{"formula": "B2AsP", "sg": "R3m", "case": "1 + 1 superlattice", "xc": "DFT (PBEsol)", "mean phonon thermal conductivity κ_ph at a temperature of 300 K [W/(m·K)]": 363.6, "κ_lat ⊥ c at 300 K [W/(m·K)]": 406.4, "κ_L,c(300 K) [W/(m·K)]": 277.9, "Tr(κ_L)/3 at 300 K with zero isotopic mass variance [W/(m·K)]": 388.5}
{"formula": "CaZn₂P₂", "sg": "P3̄m1, No. 164", "xc": "PET-MAD-S 1.6 (machine-learned potential)", "mean phonon thermal conductivity κ_ph at a temperature of 300 K [W/(m·K)]": 6.369, "κ_lat ⊥ c at 300 K [W/(m·K)]": 6.985, "κ_L,c(300 K) [W/(m·K)]": 5.138, "Tr(κ_L)/3 at 300 K with zero isotopic mass variance [W/(m·K)]": 6.616, "lab value": "thermal conductivity = 3.3 W/(m K) (295 K, experimental lattice thermal conductivity)"}